Simulation summary

With PET-OMAD-S (machine-learned potential), we obtain for Cd₆MgSeTe₆ in Cm a bulk modulus B of 40 GPa.

Calculations on ScGaAl₆N₈ in C2/m with MACE-MPA-0 (machine-learned potential) yield a bulk modulus B of 229 GPa.

With PET-MAD-S 1.6 (machine-learned potential), we obtain for InSc2F9 in Cmmm a bulk modulus B of 96 GPa.

Calculations on Hf2V2N3 in R3m with MACE-MPA-0 (machine-learned potential) yield a bulk modulus B of 230 GPa.

Calculations on VNbO4 in Pmma with DFT-PBE yield a bulk modulus B of 115 GPa.

With SevenNet-l3i5 (machine-learned potential), we obtain for Bi₃AlO₆ in R3 a bulk modulus B of 93 GPa.

Calculations on GeSi₅ in P3m1 with DFT-PBE yield a bulk modulus B of 84 GPa.

Calculations on TiWC₂ in Pmm2 with MACE-MPA-0 (machine-learned potential) yield a bulk modulus B of 339 GPa.

With PW91, we obtain for ω-Ti a bulk modulus B of 119 GPa. Experimentally, it has a bulk modulus of 111 GPa (polycrystal, resonant ultrasound).

With PET-OMat-S (machine-learned potential), we obtain for YZnSi in P-62m a bulk modulus B of 81 GPa.

Calculations on Cd₄S₃Se in P3m1 with PET-OMAD-S+D3(BJ) (machine-learned potential) yield a bulk modulus B of 63 GPa.

With MACE-MPA-0 (machine-learned potential), we obtain for Sn3SiO8 in R-3 a bulk modulus B of 233 GPa.